DFT results

orthorhombic ZrMoP2 (space group Imm2, #44), +0.5% axial strain in the [001] direction; optB88-vdW; volume: 16.7 Å³ per atom
hexagonal LaBr3 (space group P63/m); GGA-PBE; volume: 32.4 Å³ per atom [experimental value: volume 30.98 Å³/atom (diffraction)]